According to rev-vdW-DF2, tetragonal SrSnF$_6$ (space group P4$_2$/m) has a formation energy of -3.16 eV/atom.
At the r2SCANh level, triclinic Ti$_3$Si$_5$O$_{16}$ (space group P1) shows a net magnetic moment of 0.00 μB/atom.
At the r2SCAN+rVV10 level, Rb2CaHfO4 (space group P2/c) shows a volume of 15.8 Å³/atom.
According to r2SCAN+rVV10, cubic TlMoO$_3$ (space group Pm$\bar{3}$m) has a volume of 12.5 Å³/atom.
According to r2SCAN, hexagonal Os$_3$B$_4$ (space group P6$_3$/mmc) has a bulk modulus of 360 GPa.
According to r2SCAN+U, triclinic CuNbO$_3$ (space group P$\bar{1}$) has a volume of 13.5 Å³/atom. In experiments on CuNbO3 (C2/m), the volume is 13.54 Å³/atom (diffraction).
At the r2SCAN+rVV10 level, Li$_{\mathrm{i}}$ in orthorhombic MgHfSe$_3$ (space group Fddd) (remark: in a cell of 20 atoms) shows a volume that one added Li atom takes up of -1.0 Å³.
At the r2SCAN level, orthorhombic NbVB$_2$ (space group Cmcm) shows a shear modulus of 221 GPa and a Young's modulus of 523 GPa.
According to r2SCAN, hexagonal MgZr$_4$Al$_3$C$_5$Bi$_2$ (space group P$\bar{6}$m2) has a formation energy of -0.56 eV/atom.
According to r2SCAN+rVV10, Li6Cd2ZnSi3Se12 (space group Pc) has a theoretical band gap of 3.04 eV.
At the HSE06 level, rhombohedral Ti$_3$Te$_2$O$_{12}$ (space group R$\bar{3}$) shows a formation energy of -2.07 eV/atom.
At the r2SCAN level, orthorhombic YCoAl$_2$ (space group Cmcm) shows a formation energy of -0.49 eV/atom.